[SCAN] Ba₂ZnV₂O₈ (space group P2₁/c, monoclinic): volume = 15.1 Å³ per atom [measured: volume 15.12 Å³/atom (diffraction)]